Formula  Symmetry  Case  Functional  Static dielectric constant κ  observed
GeSiN2O  Cc  -2% uniaxial strain along [010]  DFT-PBEsol  6.8  -
CdTiO3  R-3  on the lattice of MgTiO3  DFT-PBE  15.6  unstrained CdTiO3 (R-3): static permittivity = 20 (powder, along c, infrared reflectance)